DFT results

GaTb₄SbS₉ (space group Aea2) by HSEsol => V/N 21.3 Å³ per atom; vs expt.: volume = 21.94 Å³/atom (293 K, diffraction)
AlH3 (space group R-3c) by AM05 => V/N 8.2 Å³ per atom; vs expt.: AlH3 (Pnnm): volume = 9.52 Å³/atom (293 K, diffraction)
Th7Rh3 (space group P63mc) by HSEsol => V/N 26.4 Å³ per atom; vs expt.: volume = 27.40 Å³/atom (diffraction)
C15 Al₂Ca (space group Fd3̄m) by r²SCAN, at 300 K with vibrations => V/N 21.6 Å³ per atom; vs expt.: volume = 21.49 Å³/atom (diffraction)
NiLu (space group Pnma) by rev-vdW-DF2 => V/N 18.3 Å³ per atom
Ba₆Al₄B₁₄O₃₃ (space group P1̄) by PBE+D3 => V/N 12.6 Å³ per atom; vs expt.: volume = 12.44 Å³/atom (290 K, diffraction)
SrIn2O4 (space group Pnma) by GGA-PBE => V/N 13.8 Å³ per atom; vs expt.: volume = 13.10 Å³/atom (diffraction)
orthorhombic SnCaO₃ by optB88-vdW => V/N 12.6 Å³ per atom; vs expt.: volume = 12.42 Å³/atom (diffraction)
α-B₆O by optB88-vdW => V/N 7.4 Å³ per atom; vs expt.: volume = 7.37 Å³/atom (diffraction)
alpha-Mg₃Sb₂ by PBE0 => V/N 26.1 Å³ per atom; vs expt.: volume = 26.18 Å³/atom (diffraction)
B2 AlIr by RPBE => V/N 13.9 Å³ per atom
zinc blende MnS by HSE => V/N 22.1 Å³ per atom; vs expt.: volume = 21.95 Å³/atom (diffraction)
AlTa₄C₃ MAX phase by rev-vdW-DF2 => V/N 12.8 Å³ per atom; vs expt.: volume = 12.64 Å³/atom (293 K, diffraction)
Rh₂Sm (space group Fd3̄m) by GGA-PBEsol => V/N 17.6 Å³ per atom; vs expt.: volume = 17.86 Å³/atom (diffraction)
alpha-Li₃N by HSEsol => V/N 10.6 Å³ per atom; vs expt.: volume = 11.36 Å³/atom (diffraction)
Li2ZrF6 (space group P-31m) by HSE => V/N 11.2 Å³ per atom; vs expt.: volume = 11.12 Å³/atom (diffraction)